DFT results

trichromium silicide (Pm-3n), -1% biaxial strain in the (110) plane | DFT (r2SCAN) | volume: 11 Å³ per atom [experiment: unstrained Cr3Si (Pm-3n): volume = 11.81 Å³/atom (diffraction)]
CoMo2 (Fmmm) | vdW-DF-cx | formation energy: 0.0 eV per atom
PdCoOTe (R3m) | DFT (r2SCAN) | density of states within about 0.2 eV of the Fermi level: 0.482 states/eV per atom | mean Fermi velocity: 4.582 10⁵ m/s | spin polarisation near the Fermi level: -35.63 % | largest spin moment on one atom: 2.358 μB
indium metal (Fm-3m) | WC | volume: 26 Å³ per atom [experiment: In (I4/mmm): volume = 25.49 Å³/atom (diffraction)]